Computed values

cubic sodium oxide (No. 225)
functional: r²SCAN
mean atomic volume: 13.7 A^3/atom
experiment: volume = 14.25 Å³/atom (diffraction)

rhombohedral BiAgLi₂Br₆ (No. 146)
functional: GGA-PBEsol
mean atomic volume: 26.5 A^3/atom

rhombohedral Cu₃S₂ (No. 155)
functional: LDA
mean atomic volume: 14.1 A^3/atom

tetragonal Rh₃TiSc₂ (No. 123)
functional: LDA
mean atomic volume: 15.2 A^3/atom